Computed values

According to PBE, ZnCd2S3 in I-4m2 ((001)-plane biaxial strain: -1.5%) has a volume per atom of 23.6 Å³ per atom.

At the MACE-MPA-0 (machine-learned potential) level, Mn2LiO3 in C2/c ((100)-plane biaxial strain: +1%) (remark: not the ground state) shows a volume per atom of 10.6 Å³ per atom.

According to PBEsol, FeMnF4 in Cmmm has a volume per atom of 12.4 Å³ per atom.

According to r²SCAN, monoclinic NaOH in P21/m has a volume per atom of 10.2 Å³ per atom. As measured, it has a volume of 10.98 Å³/atom (diffraction).

According to EAM (force field), CuCoTi2 in P21/m has a volume per atom of 14.5 Å³ per atom.

According to PBEsol, hexagonal diamond Si in P63/mmc ((10-10)-plane biaxial strain: +0.5%) has a volume per atom of 20.3 Å³ per atom. Measurements on unstrained Si (Fd-3m) find a volume of 20.02 Å³/atom (diffraction).

According to PBE+D3(BJ), HfS3 in P21/m (-1% [001] uniaxial strain) has a volume per atom of 19.7 Å³ per atom.

According to PBEsol, In2AlP2As in P3m1 has a volume per atom of 24.5 Å³ per atom.

At the PET-OMat-S (machine-learned potential) level, Ti3IrSi4 in Pm (+1.6% biaxial strain in the (001) plane) shows a volume per atom of 14.7 Å³ per atom.

According to Tersoff (force field), β-GaN (+0.75% [111] uniaxial strain) has a volume per atom of 11.4 Å³ per atom. As measured, unstrained GaN (P63mc) has a volume of 11.52 Å³/atom (diffraction).

At the MACE-MPA-0 (machine-learned potential) level, NaCl-type SnP (-3% [001] uniaxial strain) shows a volume per atom of 20.9 Å³ per atom.

According to PBE, In2Sc2BiYN6 in C2 (under 2 GPa pressure) has a volume per atom of 13.4 Å³ per atom.